When TbInO3 (P63cm) is measured, the volume is 14.14 Å³/atom (273 K, diffraction). With vdW-DF2, we obtain for hexagonal TbInO$_{3}$ (space group P6$_{3}$cm, no. 185) a V/N of 15.3 Å³/atom.
Calculations on B2 IrAl (space group Pm-3m) with r²SCAN+D4 yield a V/N of 13.3 Å³/atom.